Calculations on tetragonal AgCd2AlTe4 (I-42m) with r²SCAN yield a calculated E_gap of 1.4 eV.
Calculations on Sc2TiC2 (C2/m) with GGA-PBEsol yield a calculated E_gap of 0.0 eV.
With r2SCAN+rVV10, we obtain for orthorhombic ReNb2WSe8 (Pmm2) a calculated E_gap of 0.0 eV.
Calculations on C40 CrSi2 (under uniaxial strain of +0.5% in the [0001] direction) with r²SCAN yield a calculated E_gap of 0.6 eV. Experiment gives unstrained CrSi2 (P6222) a band gap of 0.3 eV (approximate value).
Calculations on tetragonal Cu2ZnGeTe4 (I-42m) ((110) in-plane biaxial strain of -0.5%) with HSE yield a calculated E_gap of 0.3 eV.
With BEEF-vdW, we obtain for tetragonal ZrNi2Ge3 (I4/mmm) a calculated E_gap of 0.0 eV.
Calculations on CrZn (P4/mmm) with PBEsol+DMFT (remark: not the ground state) yield a calculated E_gap of 0.0 eV.
With HSE, we obtain for orthorhombic HfIrAg (Cmcm) (using the HfIrCu cell parameters) a calculated E_gap of 0.0 eV.
Calculations on trigonal Ti2Co4Al3 (P-3m1) with r2SCAN-L yield a calculated E_gap of 0.0 eV.
Calculations on rhombohedral Mg4Hg3S6Se (R3m) with vdW-DF3-opt1 yield a calculated E_gap of 0.5 eV.
Calculations on orthorhombic BaCaTi2O6 (Amm2) (+3% biaxial strain in (010), no Poisson relaxation) with GGA-PBEsol yield a calculated E_gap of 2.3 eV.
Calculations on rhombohedral Mo3MnSe8 (R-3m) with HSE (remark: doubtful) yield a calculated E_gap of 0.0 eV.
Calculations on tetragonal GeSnC (I41md) with LDA (remark: doubtful: it relaxed to a cell whose proportions differ from the given one's by over 8%) yield a calculated E_gap of 0.0 eV.
Calculations on Rb4ZrTiP4 (I222) with LDA yield a calculated E_gap of 0.5 eV.
With LDA, we obtain for triclinic CH3N3O2Se (P-1) a calculated E_gap of 3.4 eV.
With LDA, we obtain for orthorhombic MoN (Pnma) (under uniaxial strain of -2.4% in the [001] direction) a calculated E_gap of 0.0 eV. Experimentally, unstrained MoN (P63mc) has a band gap of 0 eV (a metal, no gap).